{"formula": "cubic lanthanum hexaboride", "sg": "Pm-3m, no. 221", "measured": "volume 10.26 Å³/atom (diffraction)", "xc": "HSE06+D3", "V/N [A^3/atom]": 9.9}
{"formula": "NaCl-type barium selenide", "measured": "volume 35.94 Å³/atom (diffraction)", "xc": "r2SCAN+D3", "V/N [A^3/atom]": 36.1}
{"formula": "rhombohedral cuprous chromite", "sg": "R-3m, no. 166", "measured": "volume 10.91 Å³/atom (diffraction)", "xc": "DFT-HSE06", "V/N [A^3/atom]": 10.9}
{"formula": "orthorhombic antimony trifluoride", "sg": "Ama2, no. 40", "measured": "volume 16.76 Å³/atom (diffraction)", "xc": "PET-OMat (a learned potential that was trained on PBE), at its own relaxed structure and not DFT's", "V/N [A^3/atom]": 17.6}
{"formula": "orthorhombic Nb2K4S11", "sg": "Pca21, no. 29", "measured": "volume 25.87 Å³/atom (293 K, diffraction)", "xc": "optB88-vdW", "V/N [A^3/atom]": 25.8}
{"formula": "Cr23C6", "sg": "Fm-3m", "measured": "volume 10.41 Å³/atom (diffraction)", "xc": "vdW-DF3-opt2", "V/N [A^3/atom]": 9.9}
{"formula": "orthorhombic SmCsGeSe4", "sg": "P212121, no. 19", "measured": "volume 31.04 Å³/atom (298 K, diffraction)", "xc": "PBE0", "V/N [A^3/atom]": 32.5}
{"formula": "Fe2P-type Pt2Ge", "sg": "P-62m", "xc": "rev-vdW-DF2", "V/N [A^3/atom]": 15.6}